DFT results

We ran GFN1-xTB (tight binding) on cubic AlP and found that its volume is 21 Å3/atom.
As measured, unstrained ZrO2 (Pca21) has a volume of 11.28 Å³/atom (diffraction). When ferroelectric orthorhombic ZrO2 (uniaxial strain ∥ [001]: +1.2%) is calculated with PET-OMAD-S (machine-learned potential), the volume is 11 Å3/atom.
We ran SevenNet-l3i5 (machine-learned potential) on ZnSnN2 (space group P3m1) and found that its volume is 14 Å3/atom.
Measurements on unstrained Ti (P63/mmc) find a volume of 17.66 Å³/atom (diffraction). When alpha-Ti (space group P63/mmc, #194) (biaxially strained by +0.5% in the (0001) plane) is calculated with r2SCAN, the volume is 17 Å3/atom.
We ran PBE on La2TiFeO6 (space group Amm2, #38) (remark: doubtful) and found that its me* is 5.51 m0.
Experiment gives MoTe2 (P63/mmc) a smallest direct gap of 1.06 eV (roughly, as the A exciton's energy, at an unstated temperature, by spectroscopic ellipsometry, on exfoliated multilayer flakes). We ran rev-vdW-DF2 on 2H-MoTe2 (uniaxial strain ∥ [11-20]: +1%) and found that its theoretical lowest direct bandgap is 0.970 eV.
We ran MACE-MPA-0 (machine-learned potential) on Ga2GeSiO7 (space group Cm) (remark: without LO-TO splitting) and found that its highest-frequency Γ mode without LO–TO splitting is 1001 cm^-1.
In the lab, unstrained Ca3SnO (Pm-3m) shows a volume of 22.59 Å³/atom (diffraction). When cubic antiperovskite Ca3SnO (biaxially strained by +1.5% in the (001) plane) is calculated with PBE, the volume is 23 Å3/atom.